r2SCAN meta-GGA run on orthorhombic Co13Ga3 (Amm2) finished: mean atomic volume = 11.3 Å³/atom
GGA-PBEsol run on monoclinic Ca6CoPd8Si3 (C2/m) finished: mean atomic volume = 17.4 Å³/atom
r2SCAN meta-GGA run on cubic HfO2 (Fm-3m) finished: mean atomic volume = 10.8 Å³/atom [expt.: volume = 11.15 Å³/atom (diffraction)]
r2SCAN meta-GGA run on monoclinic Y2Mn2CoGa (C2/m) finished: mean atomic volume = 18.5 Å³/atom
r2SCAN meta-GGA run on cubic LaAuPb (F-43m) finished: mean atomic volume = 29.2 Å³/atom
r2SCAN meta-GGA run on orthorhombic TaW2N5 (Pca21) finished: mean atomic volume = 10.6 Å³/atom
r2SCAN meta-GGA run on Ti4Cd3B6 (P-6m2) finished: mean atomic volume = 12.0 Å³/atom
r2SCAN meta-GGA run on orthorhombic SrAl3B (Amm2) finished: mean atomic volume = 19.6 Å³/atom